First-principles data

When MgMoO4 (C2/m) is measured, the formation enthalpy is -329.9 kcal/mol, or -2.384 eV/atom (298 K). At the r²SCAN+D3(BJ)-ATM level, MgMoO4 (C2/c) shows an enthalpy of formation of -2.46 eV atom⁻¹.
According to MACE-MPA-0 (machine-learned potential), Ag2BaS2SeSnTe (P1, triclinic) has an average volume per atom of 28.9 Å³ per atom.
In the lab, Ge2Ta (CrSi2 type, P6222) shows a density of 11.392 g/cm³ (X-ray density). According to r2SCAN, Ge2Ta (Fmmm, orthorhombic) has a length of lattice vector a of 4.775 Å, a unit-cell parameter b of 4.781 Å, a c-axis length of 8.458 Å, a density of 11.22 g cm⁻³, a mean NN distance of 2.761 Å and an average nearest-neighbor distance around Ge (CN = 10) of 2.786 Å.
At the HSE12 level, a (001)-oriented slab of AgBS2 (about 9 Å thick, orientation given in the ordered crystal's axes, with oxygen in place of the outermost sulfur) shows an ionization potential (IP) of 7.12 eV.
According to r2SCAN, the Pt_Ag defect in AgAu2 (I4/mmm, tetragonal) (1/9 substitution) (remark: doubtful) has a substitutional energy of 0.03 eV.
At the r²SCAN+SOC level, the Pd_Au defect (next to 6 Au and 6 Cu) in Au7Cu2 (P-31m, trigonal) (1/21 substitution) (remark: doubtful: it includes the strain energy of another functional's geometry) shows a substitutional energy of -0.42 eV.
At the rMS-RPBEl level, IrMnTaTi (F-43m, cubic) (remark: doubtful) shows a maximum site-projected spin moment of 0.000 Bohr magnetons.
According to HISS+SOC, the (11-20) surface of MgCd2S2Te (P3m1) (4.2 Å film) (remark: doubtful: it includes the strain energy of another functional's geometry) has a surface energy of 0.29 J m⁻².
At the r²SCAN+D3(BJ) level, the Br_Se defect (next to 3 Ta) in Se4TaZr (P-3m1, trigonal) (1/16 substitution) shows a substitutional energy of -0.63 eV.
According to r2SCAN, NiPdSrZn(11-20) surface (R3m, rhombohedral) (6.4 Å thick film) has an E_vac − EF of 3.57 eV.
At the SG4 level, the Ge_Ga defect in Ga2Ir2La (I4/mmm, tetragonal) (1/10 substitution) (remark: doubtful: it includes the strain energy of another functional's geometry) shows a substitutional energy of -0.48 eV.
At the r2SCAN level, Ag3CuS8Si2Zn2 (P1, triclinic) shows an average volume per atom of 20.0 Å³ per atom.
At the r2SCAN level, the Si_Ge defect (next to 6 Pd and 3 Sc) in GePdSc (P31m, trigonal) (1/9 substitution) shows a length of lattice vector a of 6.719 Å, a c-axis length of 3.921 Å, an avg. dopant–NN distance (9 neighbors) of 2.615 Å and a volumetric strain based on volume per atom of -0.592 %.
According to PBEsol, Ag2In5Sn (Cm) has a minimum optical phonon frequency ω_min at the Γ point (imaginary modes negative) of 14.26 cm^-1.
At the PBEsol level, HgZnTe2 (I-42d) shows an enthalpy of formation of -0.27 eV atom⁻¹.
At the r2SCAN level, the C_N defect (site 2 of 2) in Hf4InN3 (P63/mmc, hexagonal) (1/18 substitution) shows a density of states within about 0.4 eV of the Fermi energy of 0.221 states/eV per atom.
According to PBEsol+DMFT, the Re_Cr defect in AlB2-type B2Cr (1/8 substitution) has a largest local d moment surviving at long times in the paramagnet of 1.393 Bohr magnetons and a highest instantaneous on-site magnetic moment of the d electrons of 2.263 Bohr magnetons.
At the r2SCAN level, NbP2TaTi4 (Amm2, orthorhombic) shows an average nearest-neighbor distance around Nb (CN = 15) of 3.004 Å.
Experimentally, bulk PbS0.5Se0.5 (alloy, Fm-3m) has a band gap of 0.33 eV (300 K). At the HISS+SOC level, Pb2SSe(110) surface (I41/amd, tetragonal) (10.6 Å thick film) (remark: doubtful: the gap is so narrow that the bands may be crossed or inverted) shows a calculated lowest direct band-gap energy E_dir of 0.093 eV.
According to PBEsol, BiNbO4 (I41/a, tetragonal) has a minimum optical phonon frequency ω_min at the Γ point (imaginary modes negative) of 70.95 cm^-1.
According to PBEsol, AuY3Zn2(11-20) surface (P-3m1, trigonal) (5.0 Å thick film) has an E_vac − EF of 3.43 eV.
At the PBEsol level, the Y_Sc defect in BiSbSc2 (P63/mmc, hexagonal) (1/16 substitution) (remark: doubtful) shows a density of states within about 0.4 eV of the Fermi energy of 0.282 states/eV per atom.
At the HSE06 level, As3Ba2P3 (Cm, monoclinic) shows a Debye temperature ΘD from the average sound velocity of 248.2 K.
According to PBEsol, Hg2Mg2SeTe3 (Pm, monoclinic) has a polycrystalline transverse sound velocity of 1.450 km s⁻¹ and a Debye temperature ΘD from the average sound velocity of 152.8 K.